Computed values

Within DFT-r2SCAN, ε-TiH₂ is found to have a density of electronic states g(E) within roughly 0.2 eV on either side of the Fermi level of 0.354 states/eV per atom.
Within DFT-PBEsol, a (100)-oriented surface of orthorhombic TiNbO₄ (Cmmm) (16.6 Å thick) is found to have a density of electronic states g(E) within roughly 0.2 eV on either side of the Fermi level of 0.497 states/eV per atom.
A free-standing 2D crystal of Hf₃SeS₅ was studied in DFT (LDA) (remark: doubtful), where its electron affinity χ equals 6.05 eV.
The (010) surface of GdScSi2 (Amm2) (8.3 Å film) was studied in DFT-PBE, where its density of electronic states g(E) within roughly 0.2 eV on either side of the Fermi level equals 0.956 states/eV per atom, its spin polarization near the Fermi level equals -21.01 % and its largest local spin magnetic moment μ_spin equals 7.036 μ_B.
Within DFT-PBE, a neutral Si vacancy (next to 3 C) in Si4C3Ge (Amm2) (32-atom cell) is found to have a density of electronic states g(E) within roughly 0.4 eV on either side of the Fermi level of 0.095 states/eV per atom.
The (11-20) surface of KTlBr2 (P-3m1) (4.5 Å film) was studied in DFT-PBEsol, where its surface energy per unit area equals 0.16 J/m2.
The (010) surface of WMo3 (Cmmm) (4.4 Å film) was studied in DFT-PBEsol, where its electron work function equals 4.54 eV.
A free-standing 2D crystal of monoclinic CdTiCl₆ (C2) (N = 2 layers) was studied in HSEsol, where its computed electronic band gap equals 3.27 eV.
Within TPSS, monoclinic YGa₃Sc₆N₁₀ (Pm) (remark: doubtful: it includes the strain energy of another functional's geometry) is found to have a mixing enthalpy with respect to C2/m Y₂Sc₃N₅ and C2/m Ga₂Sc₃N₅ of 28.81 meV/atom.
Within revPBE, the (11-20) surface of AuAgI2 (R3m) (4.6 Å film) is found to have an ionization potential (IP) of 4.90 eV.
Within DFT-r2SCAN, Ba2BiSbO4Cl2 (Amm2) (remark: doubtful: it includes the strain energy of another functional's geometry) is found to have a mixing enthalpy with respect to Cmcm BaSbO₂Cl and Cmcm BaBiO₂Cl of -1.422 meV/atom.
Within rev-vdW-DF2, monoclinic Hf₄S₄TeSe₃ (Cm) (remark: doubtful: it includes the strain energy of another functional's geometry) is found to have an enthalpy of formation of -1.55 eV atom⁻¹.
Within SCAN, Bi substituting for Te (site 2 of 4) in MoTe2 (P21/m) (12.5% Bi) is found to have a density of electronic states g(E) within roughly 0.4 eV on either side of the Fermi level of 0.369 states/eV per atom.
Within DFT-HSE06, a (010)-oriented surface of m-ZrO₂ (10.4 Å thick) (remark: doubtful: the cell's symmetry or starting geometry may have kept it from a lower structure) is found to have a computed electronic band gap of 3.08 eV. Experimentally, bulk ZrO2 (P21/c) has a band gap of 5.5 eV.
Si7C (R3) was studied in DFT-PBEsol (remark: doubtful), where its density of electronic states g(E) within roughly 0.4 eV on either side of the Fermi level equals 0.144 states/eV per atom.
SnSb2Se2Te2 (R3m) was studied in DFT-HSE06, where its computed electronic band gap equals 0.24 eV.